First-principles data

We ran PET-OMat-S (machine-learned potential) on Hg<sub>2</sub>STe in No. 69 (at 4 GPa) and found that its atomic volume is 24.5 A^3/atom.

We ran HSE06@PBE on vacancy-ordered double perovskite cesium hexachloroplatinate in No. 225 (+1.5% biaxial strain in the (001) plane, other dimensions held) and found that its computed direct band gap is 3.448 eV. In experiments on unstrained Cs2PtCl6 (Fm-3m), the optical gap is 2.16 eV (powder).

When AlLa<sub>2</sub>O<sub>6</sub>Ru in No. 87 is calculated with GGA-PBE, the D(E) averaged from about 0.2 eV below to about 0.2 eV above E<sub>F</sub> is 0.440 states/eV per atom, the spin polarisation near the Fermi level is -92.46 % and the highest spin magnetic moment among all atomic sites is 0.556 μB.

When O<sub>2</sub>PbSn in No. 99 (+1% uniaxial strain along [001]) is calculated with GLLB-SC (remark: doubtful), the harmonic average of the effective mass of holes over crystal directions is 1.984 m₀.

We ran PET-MAD-S 1.6 (machine-learned potential) on α-Ta2C in P-3m1 (+1.2% biaxial strain in the (0001) plane) and found that its atomic volume is 14.0 A^3/atom. As measured, unstrained Ta2C (P-3m1) has a volume of 13.77 Å³/atom (293 K, diffraction).

We ran RPBE+D3 on S<sub>2</sub>SeSn<sub>2</sub>Te in No. 156 (remark: doubtful: it includes the strain energy of another functional's geometry) and found that its formation energy is -0.30 eV atom⁻¹.

We ran HSE06@PBE on F<sub>3</sub>Li<sub>2</sub>Na in No. 71 (at 6 GPa) and found that its computed direct band gap is 10.42 eV.

We ran GGA-PBEsol on BiMnPdSb in No. 156 (+1.5% biaxial strain in the (0001) plane) and found that its ε<sub>⊥</sub> (normal to the (0001) plane) is -1.618 %.

When MnNiAs2O6 in C2/c is calculated with PBE+U, the atomic volume is 12.2 A^3/atom.

We ran MACE-MPA-0 (machine-learned potential) on IrPd2NiGe4 in Pm (remark: without LO-TO splitting) and found that its highest-frequency Γ mode without LO–TO splitting is 233 cm^-1.

When CsCl-type MnV is calculated with LDA, the atomic volume is 11.1 A^3/atom. Experimentally, it has a volume of 12.19 Å³/atom (diffraction).

When AlCu<sub>2</sub>InTe<sub>4</sub> in No. 82 (-1.2% uniaxial strain along [110]) is calculated with LDA, the computed bandgap is 0.40 eV.

We ran WC on Al<sub>2</sub>AsSb in No. 160 and found that its C13 is 33.13 GPa, its C33 is 121.8 GPa and its C44 is 29.83 GPa.

When Ba<sub>3</sub>O<sub>9</sub>Ti<sub>2</sub>Zr in No. 25 is calculated with r²SCAN, the length of lattice vector a is 4.077 angstrom, the b lattice parameter is 12.10 angstrom, the cell parameter along the c axis is 4.160 angstrom, the mass per unit volume is 6.011 g cm⁻³, the average distance from each atom to its closest neighbor is 2.124 angstrom and the shortest bond length from O to its first coordination sphere is 1.830 angstrom.

We ran GGA-PBEsol on KPb<sub>2</sub>ScSe<sub>6</sub> in No. 38 and found that its formation energy is -0.65 eV atom⁻¹.

We ran SCAN on In in Im-3m and found that its D(E) averaged from about 0.2 eV below to about 0.2 eV above E<sub>F</sub> is 0.450 states/eV per atom, its mean magnitude of the group velocity on the Fermi surface is 15.46 10⁵ m/s, its C11 is 27.37 GPa, its C12 is 36.82 GPa and its C44 is -0.51 GPa.

We ran PBE+D3(BJ) on Pt<sub>2</sub>Se<sub>6</sub>Zr in No. 164 and found that its mass per unit volume is 8.225 g cm⁻³, its average distance from each atom to its closest neighbor is 2.575 angstrom, its length of lattice vector a is 3.742 angstrom, its cell parameter along the c axis is 15.90 angstrom and its average distance from the Zr site to its 6 nearest neighbors is 2.693 angstrom.

We ran GGA-PBE on LaO<sub>6</sub>SrTlW in No. 216 and found that its lowest ω<sub>opt</sub>(Γ) (< 0 if imaginary) is -160.6 cm^-1, its average ε<sub>∞</sub> is 5.375, its n<sub>∞</sub> (orientational average) is 2.318 and its optical birefringence (extraordinary minus ordinary) is 0.000.

We ran PET-OMat-S (machine-learned potential) on Fe<sub>3</sub>In<sub>2</sub> in No. 166 and found that its C44 is 30.43 GPa.

When Ga<sub>2</sub>Pt in No. 123 is calculated with LDA, the atomic volume is 17.4 A^3/atom. Experiment gives Ga2Pt (Fm-3m) a volume of 17.21 Å³/atom (diffraction).

When La2SSe2 in P-6m2 (-1% biaxial strain in the (10-10) plane) is calculated with LDA, the total energy per atom referenced to zero strain is 1.548 meV/atom and the mean in-plane stress (negative in compression) is -0.703 GPa.

We ran HSE06@PBE on zinc selenide in No. 136 and found that its computed direct band gap is 2.484 eV. Experiment gives ZnSe (cubic, F-43m) a band gap of 2.67 eV (300 K).

When Pb<sub>3</sub>S<sub>7</sub>Ti<sub>2</sub> in No. 139 is calculated with GGA-PBEsol, the formation energy is -0.79 eV atom⁻¹.

We ran HSE06@PBE on spinel sodium tungstate and found that its computed direct band gap is 6.662 eV.

When GaIn<sub>2</sub>O<sub>6</sub>Sc in No. 146 is calculated with LDA, the atomic volume is 11.4 A^3/atom.

We ran LDA on BInSb<sub>2</sub> in No. 160 and found that its formation energy is 0.44 eV atom⁻¹.

We ran PBEsol+D3 on K<sub>3</sub>RbSeTe<sub>4</sub> in No. 46 and found that its atomic volume is 39.5 A^3/atom.

We ran GGA-PBE on In<sub>2</sub>N<sub>5</sub>Sc<sub>3</sub> in No. 12 and found that its atomic volume is 12.2 A^3/atom.

We ran GGA-PBE on C<sub>6</sub>Hf<sub>5</sub>Nb in No. 12 (+2% biaxial strain in the (001) plane) and found that its atomic volume is 12.7 A^3/atom.

We ran r²SCAN on Li<sub>8</sub>O<sub>6</sub>Ti in No. 148 and found that its harmonic average of the effective mass of holes over crystal directions is 1.251 m₀.

We ran GGA-PBE on BrIKRb in No. 123 (+3.6% biaxial strain in the (001) plane) (remark: without LO-TO splitting) and found that its highest-frequency Γ mode without LO–TO splitting is 99 cm^-1.

When Si in I-43m is calculated with LDA, the atomic volume is 21.9 A^3/atom. Measurements on Si (Fd-3m) find a volume of 20.02 Å³/atom (diffraction).